C14 TaMn<sub>2</sub>
functional: vdW-DF3-opt2
lattice constant a: 4.769 Å
lattice constant c: 7.857 Å
expt.: a = 4.86, c = 7.94 Å (MgZn2 type (C14))

K2Si4O9 (space group P63/m)
functional: r2SCAN
lattice constant a: 6.614 Å
lattice constant c: 9.531 Å
expt.: a = 6.612, c = 9.51 Å (diffraction)

CsLaP<sub>4</sub>O<sub>12</sub> (space group P2<sub>1</sub>, no. 4)
functional: r2SCAN+rVV10
lattice constant a: 7.224 Å
lattice constant b: 9.286 Å
lattice constant c: 8.813 Å
cell angle β: 99.36 degrees

double perovskite Ba<sub>2</sub>YTaO<sub>6</sub> (space group Fm-3m, no. 225)
functional: r2SCANh
lattice constant a: 8.442 Å
expt.: a = 8.423 Å (powder, X-ray diffraction)

InI (space group Cmcm, no. 63)
functional: optB88-vdW
lattice constant a: 4.810 Å
lattice constant b: 12.916 Å
lattice constant c: 4.892 Å
expt.: a = 4.763, b = 12.781, c = 4.909 Å (diffraction, on the paper's own axes)

1T-HfTe<sub>2</sub>
functional: HSEsol
lattice constant a: 3.938 Å
lattice constant c: 6.720 Å
expt.: a = 3.949, c = 6.651 Å (octahedral coordination)

orpiment (As2S3) (space group P21/c)
functional: LDA
lattice constant a: 3.924 Å
lattice constant b: 9.186 Å
lattice constant c: 12.087 Å
cell angle β: 108.46 degrees
expt.: a = 4.22, b = 9.57, c = 11.46 Å (monoclinic layered orpiment, powder XRD, on the paper's own axes)

La<sub>2</sub>O<sub>2</sub>(SO<sub>4</sub>) (space group C2/c, no. 15)
functional: vdW-DF3-opt2
lattice constant a: 14.355 Å
lattice constant b: 4.275 Å
lattice constant c: 8.360 Å
cell angle β: 107.05 degrees
expt.: a = 14.362, b = 4.288, c = 8.391 Å (single crystal, single-crystal diffraction, on the paper's own axes)

Ni<sub>3</sub>V<sub>2</sub>O<sub>8</sub> (space group Cmce, no. 64)
functional: HSEsol
lattice constant a: 5.849 Å
lattice constant b: 11.270 Å
lattice constant c: 8.145 Å
expt.: a = 5.906, b = 11.38, c = 8.24 Å (diffraction, on the paper's own axes)

CsGeI3 (space group R3m)
functional: LDA
lattice constant a: 8.129 Å
lattice constant c: 10.050 Å
expt.: a = 8.358, c = 10.61 Å (293 K, diffraction)

NaB3O5 (space group P21/c)
functional: revPBE+D3
lattice constant a: 8.980 Å
lattice constant b: 11.130 Å
lattice constant c: 12.204 Å
cell angle β: 89.50 degrees

FeB-type TiSi
functional: HSE06
lattice constant a: 6.441 Å
lattice constant b: 3.631 Å
lattice constant c: 4.971 Å
expt.: a = 6.55, b = 3.64, c = 4.99 Å (published cell of synthetic TiSi, on the paper's own axes)